{"formula": "Al₆ZnSiN₈", "sg": "Pm", "case": "neutral N vacancy (V_N) (site 5 of 6), 32-atom cell", "xc": "DFT-PBE", "mean radial shift ⟨Δr⟩ of the defect's first neighbours (negative if inward) [Å]": -0.002, "maximum atomic displacement in the host lattice [Å]": 0.105}
{"formula": "NiCo₃Si₈", "sg": "Pm3̄m", "case": "Cu incorporated on the Co sublattice (Cu_Co), 1 in 6", "xc": "DFT-PBEsol", "electronic DOS in a window of about ±0.4 eV centered on the Fermi energy [states/eV per atom]": 0.201}
{"formula": "stishovite (SiO2)", "sg": "P42/mnm", "case": "(110) surface, 8.9 Å film", "xc": "DFT (LDA)", "calculated min. direct gap [eV]": 3.592, "experiment": "bulk SiO2 (P42/mnm): optical gap = 8.75 eV (single crystal, 290 K, optical absorption threshold)"}
{"formula": "GaLiTe₂", "case": "film with its surfaces parallel to the (112̄0) planes, about 11 Å thick (on the ordered crystal's own axes), with S for the outermost Te", "xc": "HSEsol", "electron affinity (EA) [eV]": 4.26}
{"formula": "LiNaGe₂Si₂N₆", "sg": "Cm", "xc": "PBE0@PBE", "calculated electronic band gap [eV]": 5.46}
{"formula": "Bi₂Ca", "sg": "Cmcm", "case": "(001) face, 9.0 Å film", "xc": "DFT-PBEsol", "electronic DOS in a window of about ±0.2 eV centered on the Fermi energy [states/eV per atom]": 0.448}
{"formula": "SnNiAg₂", "sg": "Pmn2₁", "xc": "DFT-r2SCAN", "cell volume per atom [Å3/atom]": 16.5}
{"formula": "Al₄TaTi", "sg": "Amm2", "xc": "r²SCAN+SOC", "calculated electronic band gap [eV]": 0.00}
{"formula": "PtSn₃Se₈", "sg": "C2/m", "xc": "PBE0@PBE", "calculated min. direct gap [eV]": 2.042}
{"formula": "Ru₄NbTaSc₂Si₄", "sg": "Pm", "xc": "PET-OMat-S (machine-learned potential)", "formation energy per atom [eV atom⁻¹]": -0.76}
{"formula": "Cu₄KAs₂", "sg": "R3̄m", "xc": "DFT-PBE", "cell parameter a [Å]": 4.141, "unit-cell edge length c [Å]": 26.14, "experiment": "a = 4.12, c = 25.956 Å (CaCu4P2 type)"}
{"formula": "zinc blende GaN", "sg": "F4̄3m", "case": "neutral N self-interstitial (Nᵢ), 32-atom cell", "xc": "DFT (LDA)", "maximum atomic displacement in the host lattice [Å]": 0.646}
{"formula": "Ti₂HfSi₃C₆", "sg": "P31m", "case": "neutral Si vacancy (V_Si), 36-atom cell, from the pure elements", "xc": "DFT-r2SCAN", "ΔE_f [eV]": 7.25}
{"formula": "NbTiO₄", "sg": "Cmmm", "case": "(010) face, 6.8 Å film", "xc": "DFT-PBE", "E_vac − E_F [eV]": 4.18}
{"formula": "WMo2S2Se4", "sg": "Cm", "case": "sheet, 2 layers", "xc": "PET-OMAD-S+D3(BJ) (machine-learned potential)", "cleaving energy [J m⁻²]": 0.90}
{"formula": "CrMo₃N₄", "sg": "P6̄m2", "case": "O incorporated on the N sublattice (O_N) (next to 6 Mo), 1 in 16", "xc": "DFT-r2SCAN", "remark": "doubtful", "substitution energy E_sub [eV]": -0.66}